DFT results

Task: estimate the HSE06 hybrid DFT result for monoclinic K<sub>2</sub>GdScS<sub>4</sub> (P2/m, no. 10).
Answer: calculated E<sub>g</sub> (direct) 2.83 eV

Task: estimate the r2SCAN meta-GGA result for Zr8N7 (P4/mmm).
Answer: bulk elastic modulus 238 GPa

Q: What does r²SCAN, at 300 K with vibrations give for Al?
A: The r2SCAN volume at 300 K including vibrational effects is 16.21 A^3/atom.
Measurements on it find a volume of 16.60 Å³/atom (diffraction).

Task: estimate the r2SCAN meta-GGA result for cubic Li<sub>3</sub>GaH (Pm-3m, no. 221) (spin-orbit: if heavy).
Answer: r2SCAN electron-phonon resistivity at 300 K in the lowest-resistivity direction, including any SOC correction 19.35 uOhm cm, ratio of worst-direction to best-direction resistivity in r2SCAN, after any SOC correction 1.00, phonon-limited resistivity at 77 K from the Ziman formula (r2SCAN, including any spin-orbit correction) 2.96 uOhm cm, r2SCAN phonon-limited temperature coefficient of resistivity α at 300 K with any correction for spin-orbit coupling 0.427 % per K, Drude relaxation time at 300 K (r2SCAN, with any spin-orbit correction) 7.2 fs and bare plasma frequency from the r2SCAN functional, after any correction for spin-orbit effects 5.91 eV

Q: What does r²SCAN's bands fitted to HSE06's (with spin-orbit coupling) give for monoclinic K<sub>2</sub>InGaSn<sub>4</sub> (P2<sub>1</sub>, no. 4)?
A: The HSE06+SOC band gap of the bands used is 0.56 eV.

Q: What does r²SCAN+rVV10 give for a trigonal W<sub>5</sub>Mo(10-10) slab (P-3m1, no. 164)?
A: The γ<sub>surf</sub> is 4.0 J m⁻².

Task: estimate the r²SCAN+U result for tetragonal TlFeOF<sub>2</sub> (P4/mmm, no. 123).
Answer: net magnetization 0.0 μ_B/atom

Task: estimate the r²SCAN+rVV10 result for a tetragonal Mg<sub>2</sub>Pd<sub>2</sub>GeTe(103) slab (P-4m2, no. 115).
Answer: γ<sub>surf</sub> 1.0 J m⁻²

Q: What does r2SCAN meta-GGA give for tetragonal Li<sub>4</sub>Mg<sub>2</sub>AlSi (P-4m2, no. 115)?
A: The line resistivity at 8 nm linewidth and 300 K (square cross-section, r2SCAN) is 25.8 uOhm cm and the electron–phonon resistivity ρ<sub>e</sub>-ph at 300 K times mass density is 21.3 μΩ cm g/cm³.

Q: What does HSE06 hybrid DFT give for tetragonal AgMn<sub>2</sub>InSe<sub>4</sub> (I-4, no. 82)?
A: The calculated electronic band gap is 1.9 eV.

Task: estimate the r²SCAN+rVV10 result for Cd3ZnS4 (P63mc).
Answer: net magnetization 0.0 μ_B/atom

Q: What does r²SCAN+rVV10 give for tetragonal Li<sub>4</sub>CuZnGe<sub>2</sub> (P-4m2, no. 115)?
A: The reflectance difference between polarizations at 633 nm is 1 points and the color coordinate difference a* − b* is 10.